We ran MACE-MPA-0+D3(BJ) (machine-learned potential) on C₃H₃BrN₂O₃ (P2₁/m, #11) ((100) biaxial strain, ε = -0.5%) and found that its volume is 13.1 Å³/atom. When Lu₂N₃OTa (Immm, #71) is calculated with HISS, the volume is 13.0 Å³/atom. We ran HSE on Ag3Al5 (Cm) and found that its volume is 16.6 Å³/atom. We ran GGA-PBEsol on In3Ga3P2As4 (P3m1) (+0.8% biaxial strain in the (11-20) plane) and found that its volume is 24.8 Å³/atom. We ran EAM (force field) on FePd₂ intermetallic (Pnma, #62) and found that its volume is 13.8 Å³/atom. When In₂O₄Sr₃Te₂ (R3̄m, #166) is calculated with rVV10, the volume is 20.9 Å³/atom. We ran PET-MAD-S 1.6 (machine-learned potential) on In5P2Sb3 (Immm) and found that its volume is 25.1 Å³/atom. We ran GGA-PBEsol on KTlI2 (R-3m) (at 8 GPa) and found that its volume is 31.5 Å³/atom. When C10H6Se2 (P-1) is calculated with HSE06+D3, the volume is 12.2 Å³/atom. Experimentally, it has a volume of 12.25 Å³/atom (298 K, diffraction). We ran SevenNet-0 (machine-learned potential) on CdCu₂Se₄Si (I4̄2m, #121) and found that its volume is 23.1 Å³/atom. We ran GGA-PBEsol on Fe₅Ge (iron germanide) (P3̄m1, #164) ((112̄0) biaxial strain, ε = -0.5%) and found that its volume is 11.1 Å³/atom. We ran r2SCAN+SOC on F₂OSb₂Sr₂Ti₂ (I4/mmm, #139) and found that its volume is 19.7 Å³/atom. We ran r²SCAN on Ni3Ag6InSb (Cm) (+0.5% uniaxial strain along [010]) and found that its volume is 16.2 Å³/atom. When NaBaHgBi (F-43m) (+0.5% biaxial strain in the (111) plane) is calculated with HSE, the volume is 34.1 Å³/atom. When MnRhGa intermetallic (Pnma, #62) is calculated with SevenNet-l3i5 (machine-learned potential) (remark: not the ground state), the volume is 14.1 Å³/atom. When lithium uranate (Li₂UO₄) (Cmmm, #65) is calculated with SevenNet-l3i5 (machine-learned potential), the volume is 13.3 Å³/atom. In the lab, Li2UO4 (Pnma) shows a volume of 11.73 Å³/atom (diffraction).